Simulation summary

LDA predicts that C4H8N2O2S (P-1, triclinic) has a calculated Eg^dir of 2.570 eV.
evGW0@r2SCAN gives Sc2CuAlO5 (P3m1) a calculated bandgap energy of 1.45 eV.
GGA-PBEsol gives Fe3Au5 (P2/m, monoclinic) (in the Fe3Ir5 lattice) (remark: doubtful: the cells may be in different spin or electronic states, so their differences needn't come from the stated change) an average DOS within approximately ±0.4 eV of the Fermi level of 0.874 states/eV per atom and a largest local magnetic moment (spin contribution) of 2.684 μB.
TASK predicts that CTe2 (P42/mnm) (remark: doubtful) has a me* of 1.06 mₑ.
r²SCAN gives C16H11N3 (P-1, triclinic) (under 1 GPa pressure) (remark: doubtful) a me* of 5.88 mₑ.
r²SCAN predicts that TaAg8 (I4/mmm, tetragonal) (under 6 GPa pressure) has a volume change of -4.607 %.
TPSS gives LiBi (R-3m, rhombohedral) a volume of 23.7 Å³/atom.
SevenNet-0 (machine-learned potential) predicts that Y4P3 (R-3m, rhombohedral) (under 4 GPa pressure) has a volume of 23.3 Å³/atom.
r²SCAN predicts that Hf2Zr2RuRh3 (P1) has a theoretical density of 11.12 g/cm^3, a mean nearest-neighbour distance of 2.687 Å, an a-axis lattice constant of 5.491 Å, a lattice constant b of 5.492 Å and a unit cell dimension c of 9.974 Å.
HSE predicts that Pb4Al6O12Te (I-43m, cubic) has a theoretical density of 5.216 g/cm^3, a mean nearest-neighbour distance of 1.946 Å, an a-axis lattice constant of 9.414 Å and a ⟨dNN⟩ (Pb site, 3-fold coordination) of 2.501 Å.
r²SCAN predicts that MnTeS2 (R-3m, rhombohedral) has an average DOS within approximately ±0.2 eV of the Fermi level of 0.543 states/eV per atom, a mean Fermi speed of 4.948 10⁵ m/s, a DOS spin polarization near EF of 50.17 % and a largest local magnetic moment (spin contribution) of 4.019 μB.
r2SCAN+rVV10 predicts that C2H8MnN2O4Te2 (P2_1/c, monoclinic) (under 8 GPa pressure) has a volume of 10.6 Å³/atom.
GGA-PBEsol gives TaCo5 (C2/m, monoclinic) (remark: without LO-TO splitting) a highest optical phonon frequency at Γ of 268 cm-1.
PBEsol+D3(BJ) gives In6AlAs7 (R3m, rhombohedral) (in the In6AlSb7 lattice) a calculated bandgap energy of 0.00 eV.
r²SCAN gives Zr3Rh2Ga4 (P-6) (at 4 GPa) a volume change of -2.554 %.
When RbH (Fm-3m) is measured, the bulk modulus is 10 GPa (powder, high-pressure X-ray diffraction). PBEsol+D3(BJ) gives B1 RbH a bulk modulus B of 14 GPa.
r²SCAN predicts that CdHfN2 (I4_1/amd, tetragonal) (in the ZnHfN2 lattice) has an energy at which optical absorption first reaches 10 per micrometre of 3.467 eV, a reflectance (589 nm) of 25.58 %, a real part of the complex refractive index at 589 nm of 3.046, an extinction coefficient at 589 nm of 0.000, a real part of the complex refractive index at 193 nm of 2.233 and an extinction coefficient at 193 nm of 1.393.
HSE06+D3 predicts that O1-NiO2 (P-3m1) (+1.6% uniaxial strain along [1-100]) has a volume of 10.2 Å³/atom.
LDA gives IrCuZnGa (I-4m2, tetragonal) ((001) in-plane biaxial strain of +2.4%) a calculated bandgap energy of 0.00 eV.
GW (G₀W₀@r2SCAN) predicts that GaBr2 (C2/m, monoclinic) (under 3 GPa pressure) has a calculated bandgap energy of 4.32 eV.
HSE predicts that La2VNiO6 (R-3, rhombohedral) ((0001) in-plane biaxial strain of -1%) (remark: not the ground state) has a calculated bandgap energy of 2.71 eV.
LDA gives ordered Sc0.2Al0.8N (Immm, orthorhombic) ((001) in-plane biaxial strain of -3.6%) a harmonic average of the effective mass of holes over crystal directions of 0.569 mₑ.
GGA-PBEsol gives TaMo15 (Pm-3m, cubic) ((001) in-plane biaxial strain of +0.5%) a volume of 15.5 Å³/atom.
HSE gives NiAlSn (F-43m, cubic) a ΔEf of -0.41 eV atom⁻¹.